First-principles data

Task: estimate the r2SCAN meta-GGA result for MgScRhPt (#216).
Answer: volume 16.0 Å³ per atom

Q: What does GGA-PBEsol give for CaPdIn4 (#63)?
A: The volume is 22.9 Å³ per atom.

Q: What does DFT-LDA give for β-arsenic(III) telluride (#166) (+0.8% uniaxial deformation along [0001])?
A: The volume is 27.3 Å³ per atom.
Measurements on unstrained As2Te3 (C2/m) find a volume of 28.25 Å³/atom (diffraction).

Task: estimate the GGA-PBEsol result for AgAsSeS (#160).
Answer: volume 19.4 Å³ per atom

Q: What does r²SCAN+SOC give for CsScS2 (#194) (under 0.5 GPa pressure)?
A: The volume is 25.6 Å³ per atom.

Task: estimate the PET-OMat-S (machine-learned potential) result for SnGe (#187).
Answer: volume 30.0 Å³ per atom

Task: estimate the MEAM (force field) result for Co3Ni (#139).
Answer: volume 11.0 Å³ per atom

Q: What does r2SCAN meta-GGA give for MoOs3 (#59)?
A: The volume is 14.4 Å³ per atom.

Task: estimate the GGA-PBEsol result for MoN (P63/mmc) (+0.8% uniaxial strain along [1-100]).
Answer: volume 9.9 Å³ per atom
Measurements on unstrained MoN (P63mc) find a volume of 10.01 Å³/atom (diffraction).

Q: What does r²SCAN+D3(BJ) give for krypton (Kr) (#225) (under 6 GPa pressure)?
A: The volume is 30.1 Å³ per atom.

Q: What does MACE-MPA-0 (machine-learned potential) give for Ag3Au3In2 (#5)?
A: The volume is 18.9 Å³ per atom.

Q: What does r2SCAN meta-GGA give for vanadium(II) selenide (VSe) (#194) (remark: not the ground state)?
A: The volume is 19.3 Å³ per atom.
In the lab, it shows a volume of 16.59 Å³/atom (diffraction).

Q: What does GGA-PBEsol give for DyFe3B2 (#191)?
A: The volume is 10.6 Å³ per atom.

Task: estimate the GGA-PBEsol result for ZnNi5 (P-62m).
Answer: volume 10.7 Å³ per atom

Q: What does rigid-ion Morse (force field) give for Ruddlesden–Popper Sr3Ti2O7?
A: The volume is 13.1 Å³ per atom.
As measured, it has a volume of 12.92 Å³/atom (diffraction).

Q: What does rigid-ion Morse (force field) give for lithium niobate-type magnesium metatitanate (+0.75% uniaxial deformation along [1-100])?
A: The volume is 10.3 Å³ per atom.
As measured, unstrained MgTiO3 (R-3) has a volume of 10.25 Å³/atom (diffraction).

Q: What does r2SCAN meta-GGA give for W3MoCu2Al10 (#123) ((001) biaxial strain, ε = +1%)?
A: The volume is 14.7 Å³ per atom.

Q: What does SevenNet-0 (machine-learned potential) give for CsNa2Bi (#160)?
A: The volume is 45.4 Å³ per atom.

Task: estimate the GGA-PBEsol result for wurtzite aluminium nitride.
Answer: volume 10.5 Å³ per atom
Measurements on it find a volume of 10.43 Å³/atom (diffraction).

Task: estimate the GGA-PBEsol result for Au3Ag4In2 (#12).
Answer: volume 17.7 Å³ per atom

Q: What does PET-MAD-S 1.6 (machine-learned potential) give for PtAgF6 (#148)?
A: The volume is 13.7 Å³ per atom.

Task: estimate the PET-OMat-S (machine-learned potential) result for WNi2 (#12).
Answer: volume 12.5 Å³ per atom

Task: estimate the SCAN result for CaPt2GaSn (#129).
Answer: volume 19.9 Å³ per atom

Q: What does MACE-MPA-0 (machine-learned potential) give for CaSnN2 (P4/nmm)?
A: The volume is 15.9 Å³ per atom.

Task: estimate the PET-OMAD-S+D3(BJ) (machine-learned potential) result for InGaS3 (R3m).
Answer: volume 19.2 Å³ per atom

Task: estimate the r2SCAN meta-GGA result for Co6Fe3Al2In (#71) (-0.75% uniaxial deformation along [100]).
Answer: volume 11.9 Å³ per atom

Q: What does PET-OMAD-S (machine-learned potential) give for SrRu2O6 (#162)?
A: The volume is 13.5 Å³ per atom.

Task: estimate the r2SCAN meta-GGA result for scrutinyite (lead(IV) oxide).
Answer: volume 13.8 Å³ per atom
When it is measured, the volume is 13.49 Å³/atom (diffraction).

Task: estimate the PET-OMat-S (machine-learned potential) result for CuAsS (#60).
Answer: volume 19.7 Å³ per atom
Experimentally, CuAsS (Pnma) has a volume of 19.37 Å³/atom (diffraction).

Task: estimate the EAM (force field) result for Ag8Fe (I4/mmm) (remark: not the ground state).
Answer: volume 16.6 Å³ per atom

Q: What does GGA-PBEsol give for Ba3ZrTi2O9 (#164)?
A: The volume is 13.2 Å³ per atom.

Task: estimate the r2SCAN meta-GGA result for LaNi2S4 (I41/a) (spins alternating (001) planes).
Answer: volume 19.4 Å³ per atom